DFT results

Crystal, Symmetry, Functional, Remark, Result, experimental value
TaCu5, P-62m, EAM (force field), without LO-TO splitting, highest optical phonon frequency at Γ 270 cm^-1, -
Hf4AuZnC2, P-6m2, PBEsol, -, V/N 15.9 Å³ per atom, -
B-Nb2O5, C2/c, r2SCAN, -, V/N 12.1 Å³ per atom, volume = 11.91 Å³/atom (diffraction)
sulvanite (Cu3VS4), -, revTPSS, -, electron band mass 1.79 m_e, -